Simulation summary

Formula	Symmetry	Case	Theory	Result	observed
trigonal ZnTiN2 (zinc titanium nitride)	P3m1	-	B1WC	V/N 10.4 Å3/atom	-
hexagonal Mg2Ga	P63/mmc	-	PBEsol	V/N 20.3 Å3/atom	Mg2Ga (P-62c): volume = 20.15 Å³/atom (diffraction)
monoclinic WNiPd3	Cm	-	SevenNet-0 (machine-learned potential)	bulk modulus 199 GPa	-
cubic CuAl	Pm-3m	biaxially strained by +2.4% in the (001) plane, cell otherwise fixed	PET-OMat-S (machine-learned potential)	E(ε) − E(0) 10.35 meV atom⁻¹; average in-plane normal stress (+ tensile, − compressive) 4.894 GPa	-